DFT results

optB86b-vdW run on SnCl5, sheet finished: density of electronic states g(E) within roughly 0.2 eV on either side of the Fermi level = 0.758 states/eV per atom
DFT (PBE) run on NbSn2STe4Se, sheet (remark: doubtful) finished: density of electronic states g(E) within roughly 0.2 eV on either side of the Fermi level = 0.314 states/eV per atom
DFT (PBEsol) run on B3 AlP, uniaxial strain ε = +0.8% along [110] (remark: without LO-TO splitting) finished: highest phonon wavenumber at q = 0 (without LO–TO splitting) = 434 cm-1; vs experimental value: unstrained AlP (zincblende, F-43m): zone-centre TO phonon = 439.4 cm⁻¹ (single crystal)
EAM (force field) run on L21 Co2FeAl, uniaxial strain ε = +1.5% along [001] finished: volume = 12.2 A^3/atom
DFT (PBEsol) run on Pd2NiSn (Pmmn, no. 59) finished: volume = 14.7 A^3/atom
PBE+D3(BJ) run on ReSSe (R3m, no. 160), using the WSSe cell parameters finished: density of electronic states g(E) within roughly 0.2 eV on either side of the Fermi level = 0.890 states/eV per atom, average electron speed at the Fermi level = 2.725 10⁵ m/s
PET-OMat-S (machine-learned potential) run on A15 Nb3Ge (Pm-3n, no. 223), ε_biax = -2% in the (110) plane finished: volume = 16.9 A^3/atom; vs experimental value: unstrained Nb3Ge (Pm-3n): volume = 17.25 Å³/atom (diffraction)
DFT (PBE) run on Hf4Sn2CN (P-3m1, no. 164) finished: density of electronic states g(E) within roughly 0.2 eV on either side of the Fermi level = 0.352 states/eV per atom
vdW-DF-cx run on NbNi3 (Pmmn, no. 59) finished: volume = 12.0 A^3/atom; vs experimental value: volume = 12.32 Å³/atom (diffraction)
r2SCAN meta-GGA run on Ge3Si5 (Amm2, no. 38), +2% biaxial (100) strain at constant perpendicular cell length finished: calculated E_gap = 0.52 eV
HSE06@PBE run on Sb4Se3Te3, sheet, biaxially strained in plane by +1.5% (remark: doubtful) finished: E_vac − E_CBM = 4.29 eV
DFT (PBEsol) run on ZnIn2Se4 (Ama2) finished: ΔEf = -0.55 eV/atom
DFT (PBE) run on ScNbO4 (P-4m2) finished: volume = 10.8 A^3/atom
PET-OMAD-S (machine-learned potential) run on Cu4SbAs (P4mm), -2% uniaxial strain along [100] finished: energy difference ΔE with respect to the unstrained lattice = 1.873 meV per atom, uniaxial stress (tension positive) = -1.958 GPa
DFT (PBEsol) run on Ti2PtSe2Te4 (P3m1, no. 156) finished: density of electronic states g(E) within roughly 0.2 eV on either side of the Fermi level = 0.502 states/eV per atom
TPSS run on Ta4Si3Ge (Pmmm, no. 47) (remark: doubtful: it includes the strain energy of another functional's geometry) finished: ΔEf = -0.23 eV/atom
PET-MAD-S 1.6 (machine-learned potential) run on C (Fd-3m), +1.2% biaxial strain in the (001) plane finished: lowest zone-center optical phonon frequency (negative if imaginary) = 1235 cm-1
DFT (PBE) run on HfWV2O8 (Cmmm), spins ferromagnetic finished: unit-cell parameter a = 6.624 Å, lattice constant b = 6.696 Å, c-axis length = 6.086 Å, density = 7.287 g/cm³, mean nearest-neighbour (NN) spacing = 1.975 Å
r2SCAN meta-GGA run on CuZr (Cm, no. 8) finished: ΔEf = -0.15 eV/atom
r2SCAN meta-GGA run on Ru5Cu2Al7 (P4/mmm, no. 123), ε_biax = +0.8% in the (001) plane finished: energy difference ΔE with respect to the unstrained lattice = 1.878 meV per atom, average in-plane stress (tensile positive) = 2.801 GPa
SevenNet-l3i5 (machine-learned potential) run on Zr7NbC4 (R3m, no. 160) finished: bulk elastic modulus = 120 GPa
r²SCANh run on SnTi3O8 (P-4) finished: calculated E_gap = 5.02 eV
PBE+U run on Li5Mn3P4O16 (Pm, no. 6) finished: largest local spin magnetic moment μ_spin = 4.600 μ_B
PET-MAD-S 1.6+D3(BJ) (machine-learned potential) run on AlBNP (P-6m2, no. 187) finished: bulk elastic modulus = 82 GPa